First-principles data

With HSEsol, we obtain for the S_I defect in a sheet of Ca2MnI6 (substitution level 1/24) a computed largest spacing between adjacent energy levels near the Fermi level of 2.714 eV, a computed energy separation between the highest filled and lowest empty states of 1.335 eV, a total magnetization of the cell of 19 Bohr magnetons and a maximum atom-resolved spin moment of 4.554 Bohr magnetons.
As measured, In0.75Ga0.25P (P63mc) has a band gap of 1.6 eV (nanostructure, 10 K, photoluminescence assigned to band-to-band emission). With hybrid DFT (HSE06), we obtain for a neutral In vacancy (site 1 of 2) in In3GaP4 (P-4m2) (32-atom cell) a computed largest spacing between adjacent energy levels near the Fermi level of 1.083 eV and a computed energy separation between the highest filled and lowest empty states of 0.000 eV.
When undoped Mg2SiO4 (forsterite, olivine, Pnma) is measured, the band gap is 8.8 eV (approximate). With HISS, we obtain for the Sr_Mg defect in cubic Mg2SiO4 (Fd-3m) (substitution level 1/8) a computed largest spacing between adjacent energy levels near the Fermi level of 7.053 eV and a computed energy separation between the highest filled and lowest empty states of 7.053 eV.
With hybrid DFT (HSE06), we obtain for a freestanding sheet of ScPS4 a computed largest spacing between adjacent energy levels near the Fermi level of 3.031 eV and a computed energy separation between the highest filled and lowest empty states of 3.031 eV.
In experiments on In0.25Ga0.75As (alloy, F-43m), the band gap is 1.18 eV (film, strained on GaAs, optical measurement). Calculations on the neutral Cu_i defect in orthorhombic InGa3As4 (Pmm2) (cell size N_atoms = 32) with r2SCAN+D4 yield a computed largest spacing between adjacent energy levels near the Fermi level of 0.580 eV and a computed energy separation between the highest filled and lowest empty states of 0.000 eV.
Calculations on the K_Sr defect in trigonal SrMg5Bi4 (P-3m1) (substitution level 1/4) with hybrid DFT (HSE06) (remark: doubtful: the k-mesh, or the interpolation on it, may be too coarse) yield a computed largest spacing between adjacent energy levels near the Fermi level of 0.508 eV.
With DFT (LDA), we obtain for CsBiO2 (C2/c) a computed largest spacing between adjacent energy levels near the Fermi level of 2.227 eV and a computed energy separation between the highest filled and lowest empty states of 2.227 eV.
When undoped SiC (2H, P63mc) is measured, the band gap is 3.2 eV. With DD-r2SCANH, we obtain for the Ir_Si defect in wurtzite SiC (doped with 6.25% iridium) a computed largest spacing between adjacent energy levels near the Fermi level of 1.104 eV, a computed energy separation between the highest filled and lowest empty states of 1.042 eV, a total magnetization of the cell of 1 Bohr magnetons and a maximum atom-resolved spin moment of 0.305 Bohr magnetons.
With GW (G0W0@r2SCAN), we obtain for the Te_Se defect (site 4 of 5) in monoclinic WMo3S3Se5 (Pm) (substitution level 1/10) a computed largest spacing between adjacent energy levels near the Fermi level of 1.242 eV and a computed energy separation between the highest filled and lowest empty states of 1.242 eV.
With HSEsol, we obtain for a freestanding sheet of Ca2PbBr6 a computed largest spacing between adjacent energy levels near the Fermi level of 4.417 eV and a computed energy separation between the highest filled and lowest empty states of 4.417 eV.
Calculations on the neutral Al_In defect (site 3 of 3) in monoclinic In3GaAl4N8 (Cm) (cell size N_atoms = 32) with LMBJ yield a computed largest spacing between adjacent energy levels near the Fermi level of 2.507 eV and a computed energy separation between the highest filled and lowest empty states of 2.507 eV.
Calculations on a neutral O vacancy in CoGaB2O6 (R-3) (40-atom cell) with r2SCAN+rVV10 (remark: doubtful) yield a computed largest spacing between adjacent energy levels near the Fermi level of 0.755 eV.
With HISS, we obtain for the S_Te defect (site 3 of 4) in monoclinic BiTe2 (C2/m) (substitution level 1/24) (remark: doubtful: the k-points may have missed a band edge, or a crossing of bands) a computed largest spacing between adjacent energy levels near the Fermi level of 1.238 eV and a computed energy separation between the highest filled and lowest empty states of 1.238 eV.
Calculations on the Te_Se defect (site 2 of 2) in monoclinic Cu2CdSnSSe3 (Cm) (substitution level 1/12) with DFT (LDA) yield a computed largest spacing between adjacent energy levels near the Fermi level of 0.299 eV and a computed energy separation between the highest filled and lowest empty states of 0.059 eV.
In experiments on undoped LiTaO3 (R3c), the band gap is 4.5 eV (UV absorption edge). Calculations on the Sn_Ta defect in orthorhombic LiTaO3 (Cmcm) (substitution level 1/6) with HSE06@PBE yield a computed largest spacing between adjacent energy levels near the Fermi level of 3.219 eV, a computed energy separation between the highest filled and lowest empty states of 0.898 eV, a total magnetization of the cell of 0.997 Bohr magnetons and a maximum atom-resolved spin moment of 0.361 Bohr magnetons.
With SG4, we obtain for trigonal Ca3Ga3Si2TaO14 (P321) a computed largest spacing between adjacent energy levels near the Fermi level of 4.088 eV and a computed energy separation between the highest filled and lowest empty states of 4.088 eV.